DFT results

| formula | symmetry | case | functional | remark | result | measured |
|---|---|---|---|---|---|---|
| CdZn2Ga | P4/mmm | on the lattice of AuZn2Ga | HSE06 hybrid DFT | - | density of states within about 0.2 eV of the Fermi level 0.230 states/eV per atom | - |
| In$_{2}$Ga$_{3}$AsP$_{4}$ | Imm2, #44 | - | DFT (PBEsol) | - | bulk modulus 74 GPa | - |
| MgRh$_{2}$NiC | P4/mmm, #123 | - | r2SCAN meta-GGA | - | energy of formation -0.28 eV/atom | - |
| Cs$_{2}$ZnSi | Cmcm, #63 | - | r2SCAN meta-GGA | doubtful | mean electron mass 0.49 m_e | - |
| Ba$_{2}$Sr$_{3}$Pd | Immm, #71 | -2.4% biaxial strain in the (001) plane, other dimensions held | PET-OMAD-S (machine-learned potential) | - | lowest optical phonon at the zone centre (negative if imaginary) 26.05 cm⁻¹ | - |
| LuBiO$_{3}$ | R$\bar{3}$, #148 | - | SCAN0 | - | calculated smallest direct gap 4.658 eV | - |
| MgIn2HfO6 | R3 | -4.5% uniaxial strain along [11-20], other dimensions held | HSE06 hybrid DFT | - | mean distance to the nearest neighbour 2.027 Å; shortest distance from Mg to its first shell of neighbours 2.001 Å; longest distance from Mg to its first shell of neighbours 2.184 Å | - |
| MnNi$_{4}$Ga$_{3}$ | R$\bar{3}$m, #166 | - | HSE03 | - | volume 12.2 Å³/atom | - |
| LaPdSi | P$\bar{6}$m2, #187 | -2.4% uniaxial strain along [1-100] | HSE06 hybrid DFT | without LO-TO splitting | top optical phonon 311 cm-1 | - |
| RuCu$_{3}$Al$_{4}$ | P4/mmm, #123 | - | HSE06 hybrid DFT | - | density of states within about 0.2 eV of the Fermi level 0.185 states/eV per atom | - |
| CsRbNa2Cd2O4 | Cm | - | r²SCAN+D3(BJ) | - | mean electron mass 0.32 m_e | - |
| lead sulfide | P2$_{1}$/m, #11 | - | HSE06 hybrid DFT | - | volume 30.6 Å³/atom | PbS (Fm-3m): volume 25.91 Å³/atom (150 K, diffraction) |
| Ca4I5Cl3 | Cm | - | r²SCAN+D3(BJ) | doubtful | mean electron mass 1.03 m_e | - |
| ordered ScTe$_{0.5}$S$_{0.5}$ | R3m, #160 | -1% biaxial strain in the (11-20) plane | r2SCAN meta-GGA | - | volume 20.8 Å³/atom | - |
| CsAsS$_{2}$ | R$\bar{3}$m, #166 | - | TASK | - | mean electron mass 0.26 m_e | - |
| Ga$_{5}$AlN$_{2}$Sb$_{4}$ | P3m1, #156 | - | DFT (PBEsol) | - | calculated band gap 0.00 eV | - |